bismuth selenochloride [Pnma, #62] by PBE => mh* (harmonic average over directions) 1.342 m_e
VWC2 [Pmm2] by PBEsol => compression modulus 345 GPa
PbZn2Sb [Pm, #6] by MACE-MPA-0 (machine-learned potential) (remark: doubtful) => atomic volume 23.0 Å³ per atom
AgAuPd2 [C2/m, #12], pressurized to 15 GPa by PBEsol => theoretical energy band gap 0.00 eV
rock-salt TiN [Fm-3m], -1% biaxial strain in the (110) plane by LDA => mean density of states in a window of roughly ±0.2 eV centred on EF 0.399 states/eV per atom, average Fermi velocity 7.343 10⁵ m/s
Ti2TaVC4 [C2/m] by GFN1-xTB (tight binding) => atomic volume 8.7 Å³ per atom
CuRbTe [P4/nmm, #129] by r²SCAN+D3(BJ) (remark: without LO-TO splitting) => ω_max(Γ) 126 1/cm
Cr4MgTe8 [R-3m, #166] by LDA (remark: doubtful: it includes the strain energy of another functional's geometry) => enthalpy of formation -0.08 eV/atom
CrLiNa3O4 [P-1, #2] by PBE+U => atomic volume 13.1 Å³ per atom
ordered Mg0.75Zn0.25Te [R-3m, #166] by PBE (remark: doubtful) => mean density of states in a window of roughly ±0.2 eV centred on EF 0.144 states/eV per atom
Al2GaN3 [P3m1, #156], +3% (0001) biaxial strain by PBEsol => theoretical energy band gap 2.43 eV; vs expt.: Al2GaN3 (alloy, P63mc): band gap 4.87 eV (film, optical transmittance and reflectance)
Al4C2Sn [R3m, #160] by PBE => enthalpy of formation 0.08 eV/atom
MoGeSi [I4mm, #107] by r2SCAN => atomic volume 14.2 Å³ per atom
yttrium indium oxide [R3c, #161] by MACE-MPA-0 (machine-learned potential) => compression modulus 145 GPa
Ga5NSb4 [P4/mmm] by PET-OMAD-S (machine-learned potential) => enthalpy of formation 0.32 eV/atom
ordered Ba0.5Sr0.5O [R-3m, #166], -3% (0001) biaxial strain by PBEsol+D3(BJ) => lowest zone-center optical phonon frequency (negative if imaginary) 79.54 1/cm, mean clamped-ion dielectric constant 4.207